Computed values

* ordered Al0.5Ga0.5P in F-43m: PET-OMAD-S (machine-learned potential) mean atomic volume 20 Å³/atom
* ZnSiN2 in P3m1, -1% strain applied along the [0001] axis: PBEsol (remark: without LO-TO splitting) highest Γ-point phonon frequency 1006 cm-1
* InP in P63/mmc: PET-OMAD-S (machine-learned potential) Debye temperature from elastic constants 241.1 K; vs experiment: InP (zincblende, F-43m): Debye temperature 321 K (300 K)
* ZrSiN2O in P21: r2SCAN lowest optical-branch frequency at the BZ center (negative for an imaginary mode) 118.7 cm-1
* rock-salt AgCl, -1.5% strain applied along the [110] axis: LDA mean atomic volume 19 Å³/atom; vs experiment: unstrained AgCl (Fm-3m): volume 21.33 Å³/atom (diffraction)
* cubic BaCl2 in Fm-3m, uniaxial [001] strain of +1.5%, laterally clamped: GW (G0W0 from PBE) computed energy band gap 7.6 eV
* FeNiO2 in P4/mmm: PBE N(E) within ~0.2 eV of E_F 1.002 states/eV per atom, average Fermi velocity 1.221 10⁵ m/s, electron spin polarization in an energy window around E_F -91.78 %, largest local magnetic moment (spin contribution) 3.752 μ_B
* tetragonal BaO2 in I4/mmm: PBE+D3 (remark: without LO-TO splitting) highest Γ-point phonon frequency 872 cm-1; vs experiment: highest zone-centre phonon 843 cm⁻¹ (powder, Raman)
* Sb2FeNiS2 in Pm: PET-OMat-S (machine-learned potential) E_f -0.1 eV atom⁻¹
* BaSr2P2O8 in R-3m: RPBE electron effective mass 0.43 mₑ
* TiSSe in P3m1, on the lattice of HfSSe: PBE+D3(BJ) average nearest-neighbor distance 2.508 angstrom, average distance from the Ti site to its 6 nearest neighbors 2.537 angstrom
* A-type Y2O3, under +1.5% shear between [11-20] and [0001]: LDA E_strain 0.881 meV/atom, shear stress component 1.465 GPa
* Cr3As2O8 in P21/c: r2SCAN magnetic moment per atom 0.3 μB per atom
* B1 GaN, +1.6% strain applied along the [111] axis: LDA E_strain 3.787 meV/atom, uniaxial normal stress (compression negative) 8.298 GPa
* 1T-TaS2 in P-3m1: optB88-vdW N(E) within ~0.2 eV of E_F 0.533 states/eV per atom, average Fermi velocity 4.979 10⁵ m/s, modulus of rigidity (Hill average) 35.60 GPa, VRH-averaged elastic modulus E 86.96 GPa, elastic modulus C11 170.4 GPa, elastic modulus C12 37.16 GPa
* NbCoAl2 in P4/mmm: PET-OMat-S (machine-learned potential) (remark: without LO-TO splitting) highest Γ-point phonon frequency 380 cm-1